Calculated properties

According to GFN1-xTB (tight binding), Si3C (space group P3m1, #156) (at p = 5 GPa) has a volume of 15.6 Å³/atom.
At the DFT (r2SCAN) level, Ca2CdTe3 (space group P-3m1) (on the lattice of Ca2MgTe3) shows a static dielectric constant of 17.4.
At the HSE06+D3(BJ) level, Ti3S2Se4 (space group P-3m1, #164) shows a volume of 19.4 Å³/atom.
At the r2SCAN+D3(BJ) level, Zr2PtSe3STe2 (space group Cm, #8) shows a calculated band gap of 0.30 eV.
At the HSE06+D3(BJ) level, NSe2 (space group Im-3) shows a calculated band gap of 0.60 eV.
At the B3LYP+SOC level, Pb2SSe (space group I-42d, #122) shows a calculated smallest direct gap of 1.479 eV. Experiment gives PbS0.5Se0.5 (alloy, Fm-3m) a band gap of 0.33 eV (300 K).
At the DFT (r2SCAN) level, ZnGa3 (space group P-6m2) (on the lattice of ZnAl3) shows a density of states within about 0.2 eV of the Fermi level of 0.319 states/eV per atom, a mean Fermi velocity of 13.07 10⁵ m/s, a Drude plasma energy (mean over directions) of 12.73 eV, a Drude plasma energy (in the basal plane) of 13.23 eV, a Drude plasma energy (along c) of 11.68 eV and a resistivity times mean free path, ρλ (mean over directions) of 5.403 10⁻¹⁶ Ω m².
According to hybrid DFT (HSE06), Ti5CuAl4 (space group P4/mmm, #123) has a density of states within about 0.2 eV of the Fermi level of 0.558 states/eV per atom.
At the DFT (r2SCAN) level, Ti2Pt2Ag2InAl (space group P-4m2) shows a lowest optical phonon at the zone centre (negative if imaginary) of 57.92 cm⁻¹.
According to hybrid DFT (HSE06), Mg2HgO3 (space group R-3m, #166) has a volume of 11.8 Å³/atom.
At the DFT-PBEsol level, B1 zinc(II) oxide (uniaxial strain ε = -0.5% along [111]) shows a volume of 9.7 Å³/atom. In the lab, unstrained ZnO (P63mc) shows a volume of 11.90 Å³/atom (293 K, diffraction).
At the hybrid DFT (HSE06) level, MgSc2Pd3 (space group P4/mmm, #123) (uniaxial strain ε = +2.4% along [110]) shows an energy relative to the unstrained cell of 4.356 meV/atom and a uniaxial stress, positive in tension of 2.732 GPa.
At the DFT (LDA) level, CdV4GaC2 (space group P-6m2, #187) shows a density of states within about 0.2 eV of the Fermi level of 0.472 states/eV per atom.
According to hybrid DFT (HSE06), CsCl-type ruthenium aluminide (uniaxial strain ε = -1.5% along [111]) has a volume of 13.0 Å³/atom. As measured, unstrained RuAl (Pm-3m) has a volume of 13.39 Å³/atom (diffraction).
According to DFT-PBEsol, Mg5Zn (space group P-62m) has a density of states within about 0.2 eV of the Fermi level of 0.364 states/eV per atom, a Drude plasma energy (mean over directions) of 6.781 eV, a Drude plasma energy (in the basal plane) of 6.418 eV, a Drude plasma energy (along c) of 7.454 eV, a resistivity times mean free path, ρλ (mean over directions) of 11.15 10⁻¹⁶ Ω m² and a resistivity times mean free path, ρλ (in the basal plane) of 12.21 10⁻¹⁶ Ω m².
According to DFT-PBEsol, TiTa2W5 (space group I4/mmm, #139) has a formation energy of -0.07 eV/atom.
According to PET-OMat-S (machine-learned potential), MgPt2Ga (space group I4/mmm, #139) has a formation energy of -0.74 eV/atom.
According to vdW-DF-cx, HfZrTi2Ni4Ge4 (space group Pm, #6) (sheared by +1.12% between the [010] and [001] axes) has a calculated band gap of 0.58 eV.
At the vdW-DF3-opt2 level, Sb2Ti4O11 (space group C2/m, #12) (remark: doubtful) shows a hole mass (harmonic mean over directions) of 2.624 m_e.
According to MS1, YInOSe2 (space group P4/nmm, #129) (remark: doubtful) has a hole mass (harmonic mean over directions) of 0.571 m_e.
According to BLYP, AuGeAs2 (space group C2/m, #12) (remark: without LO-TO splitting) has a highest zone-center phonon of 235 cm-1.
At the r2SCAN+rVV10 level, LiRh2Ge (space group Fm-3m, #225) shows a volume of 12.5 Å³/atom.
At the DFT (r2SCAN) level, InAlP2 (space group P-4m2) (+1% biaxial strain in the (110) plane) shows a strain normal to the (110) plane of -1.039 %.
At the hybrid DFT (HSE06) level, CaPd2Ga3 (space group P6/mmm, #191) shows a density of states within about 0.2 eV of the Fermi level of 0.383 states/eV per atom, a shear modulus (Hill average) of 45.40 GPa, a Young's modulus (Hill average) of 117.7 GPa, an elastic constant C11 of 141.5 GPa, an elastic constant C12 of 54.56 GPa and an elastic constant C13 of 74.33 GPa.